Calculated properties

Q: What does an estimate of Ce³⁺'s light (PBEsol ΔSCF and a learned potential's force constants) give for CaLu2O4 (Pnma)?
A: The estimated Stokes shift of the Ce³⁺ emission is 0.44 eV and the estimated spectral width of each of the two luminescence bands of trivalent cerium at 300 K is 262 meV.